- weberite-type Gd3NbO7 (C222_1, no. 20): DFT (PBEsol) cell volume per atom 13.5 Å³ per atom
- Si5S6 (C2/m, no. 12), -1.6% uniaxial strain along [100]: DFT (r2SCAN) cell volume per atom 17.8 Å³ per atom
- KLi2InF6 (R-3, no. 148): GW (G0W0@r²SCAN) theoretical minimum direct band gap 9.989 eV
- CdCr2SnO6 (R3, no. 146): DFT (PBEsol) second-order elastic constant C44 85.63 GPa, highest spin magnetic moment among all atomic sites 2.534 Bohr magnetons, polycrystalline Poisson's ratio ν (Hill average) 0.311, longitudinal wave velocity of the polycrystalline aggregate 6.658 km s⁻¹, transverse wave speed c_T in a polycrystalline solid 3.484 km s⁻¹, Debye temperature derived from elastic moduli 523.3 K
- CsTaAs2O8 (C2/m, no. 12), +1% biaxial strain in the (010) plane, other dimensions held: hybrid DFT (HSE06) theoretical E_gap 5.11 eV
- Zn2Hg2STe3 (P3m1, no. 156): DFT (PBEsol) K_0 49 GPa
- Hg5SSeTe3 (R3m, no. 160), -0.8% biaxial strain in the (0001) plane: DFT (PBEsol) strain energy 0.999 meV atom⁻¹, mean biaxial stress (tension positive) -0.621 GPa
- HfZrSn2S8 (C2/m), -1.2% biaxial strain in the (001) plane: DFT (PBEsol) (remark: doubtful: the gap is so narrow that the bands may be inverted) orientationally averaged effective hole mass (harmonic average) 0.606 m_0
- In5As3S3 (Pmm2, no. 25), +2.4% biaxial strain in the (010) plane: hybrid DFT (HSE06) cell volume per atom 29.8 Å³ per atom
- scheelite LuVO4, +1.5% shear strain between [001] and [100]: DFT (PBEsol) (remark: doubtful: the differences between the cells may be largely numerical noise or rounding) m_e* 2.07 m_0
- CuSiO3 (Pmma, no. 51): r²SCAN+rVV10 (remark: not the ground state) magnetic moment 0.20 μB/atom
- ZrTiSi2 (Pmm2, no. 25), at 9 GPa: PET-MAD-S 1.6 (machine-learned potential) cell volume per atom 15.4 Å³ per atom
- YZr2N3 (I4/mmm, no. 139): LAK cell volume per atom 13.2 Å³ per atom
- Fe7Pb7F34 (C2/m): hybrid DFT (HSE06) (remark: not the ground state) cell volume per atom 14.7 Å³ per atom; vs experiment: volume 14.24 Å³/atom (diffraction)
- Sr2Pd4ZnGe3 (P-4m2, no. 115): WC density of electronic states g(E) within roughly 0.2 eV on either side of the Fermi level 0.515 states/eV per atom
- La3Ru2Pb3 (C2/m, no. 12): r²SCAN+SOC theoretical E_gap 0.00 eV